DFT results

* CoPd₂Th₃ (P2₁/m, no. 11): r²SCAN formation energy from the elements -0.56 eV/atom
* (210)-oriented spinel MnS₄Sc₂ surface: r²SCAN specific surface energy 0.80 J/m^2
* F₆NiRb₂ (Fm3̄m, no. 225): r²SCAN volume per atom 16.5 Å^3/atom; vs expt.: volume = 16.83 Å³/atom (diffraction)
* BiScTe₃ (P2/m, no. 10): r²SCAN+rVV10 calculated density 6.47 g/cm^3, decomposition energy (negative if stable) 39 meV atom⁻¹, energy of cohesion 3.67 eV/atom
* OTeZr (P4/nmm, no. 129): HSE06 (remark: without LO-TO splitting) maximum zone-center phonon frequency (no LO-TO splitting) 555 1/cm
* Ba₂N₃Nb (C2/c, no. 15): G0W0@r²SCAN (with r²SCAN's spin-orbit coupling added) calculated lowest direct energy gap at the G0W0 level including spin–orbit interaction 3.05 eV, lowest direct bandgap relative to the fundamental bandgap (one-shot GW with spin-orbit interaction) 0.01 eV
* braunite Mn₇O₁₂Si: r²SCAN+U calculated density 4.77 g/cm^3, decomposition energy (negative if stable) -27 meV atom⁻¹; vs expt.: density = 4.77 g/cm³ (braunite, single crystal, measured density)
* (101̄7)-oriented Ti₄V₃ surface (R3̄m, no. 166): r²SCAN specific surface energy 2.03 J/m^2
* Ni₂PrSn₂ (I4/mmm, no. 139): r²SCAN (remark: 4f moments left out) net spin moment 0.00 μB per atom
* Mg4NiBi (C2/c): r²SCAN, with independent particles imaginary refractive index k of the film at 193 nm 1.76, optical constant n of the film at a wavelength of 193 nm 0.54
* CrFKO₃ (P1, no. 1): r²SCAN bulk modulus B0 25 GPa
* Bi2SeS2 (R-3m): HSE06 calculated direct gap Eg^dir 1.88 eV, calculated fundamental gap including spin–orbit effects 0.94 eV, calculated density 6.22 g/cm^3, decomposition energy (negative if stable) 35 meV atom⁻¹
* NY₂ (R3̄m, no. 166): r²SCAN formation energy from the elements -1.23 eV/atom
* CdPt3O6 (Cmmm): r²SCAN calculated band gap volume deformation potential -2.79 eV, pressure coefficient of the energy gap (dE_g/dp) 12.8 meV per GPa, calculated dE_g^dir/d ln V -2.75 eV
* CsHgPrTe₃ (Cmcm, no. 63): r²SCAN+rVV10 bulk modulus B0 21 GPa
* Hf₂InN (P6₃/mmc, no. 194): Boltzmann equation in the hybrid HSE06 off-diagonal fraction κOD/κL at room temperature from phonon Boltzmann transport at the HSE06 level 0.36 %, HSE06-BTE average phonon linewidth normalized by frequency at room temperature 0.57 %
* NbO₆Ti₂ (P3̄1m, no. 162): G0W0@r²SCAN Fermi-level band narrowing in r2SCAN-based single-shot GW 13 %, G0W0 occupied bandwidth (r2SCAN starting point) 0.40 eV, Fermi-level renormalisation factor Z from single-shot GW on r²SCAN 0.543
* wurtzite LaN: HSE06 HSE06 lattice thermal conductivity in the a direction at room temperature from the phonon BTE 33.90 W/m·K, b-axis lattice thermal conductivity at room temperature (HSE06, phonon BTE) 33.90 W/m·K, lattice thermal conductivity along the c axis at room temperature (BTE, HSE06) 46.04 W/m·K, phonon mean-free-path at a normalised accumulated thermal conductivity of 0.5 at room temperature (Peierls–Boltzmann equation, HSE06) 92.9 nm, directionally averaged lattice thermal conductivity κL of the isotopically pure crystal at room temperature from the HSE06 phonon BTE 37.96 W/m·K, HSE06-BTE ratio of four-phonon to total scattering for heat-conducting modes at room temperature 4.7 %
* (103)-oriented BiO₂Zr₂ surface (I4/mmm, no. 139): r²SCAN work function 3.52 eV
* CTi₂ (Fd3̄m, no. 227): linear response in r²SCAN electron-phonon coupling constant λ 0.18
* CuPt-ordered Ga₀.₅Al₀.₅As (R3m, no. 160), carriers: electrons, per-atom: 0.05: r²SCAN r2SCAN superconducting transition temperature at a doping of 0.05 electrons per atom 0.0 K, superconducting critical temperature Tc at an electron doping of 0.05 per atom (anisotropic theory, r2SCAN) 0.0 K, r2SCAN λep at 0.05 e⁻/atom doping 0.29, ω_log (r2SCAN, electron doping of 0.05 e/atom) 15.1 meV
* Cd₈Li₃ (R3̄m, no. 166): r²SCAN+rVV10 shear modulus G 18 GPa, modulus of elasticity 48 GPa
* CoScSn (Pnma, no. 62): Meep, on r²SCAN wire-grid polarizer extinction ratio at 365 nm 28.9 dB, optical transmission through the wire-grid polarizer (WGP) at 365 nm 65 %
* Cd5OS4 (I-4): DD-r²SCANH with spin-orbit coupling calculated VBM–CBM gap 2.16 eV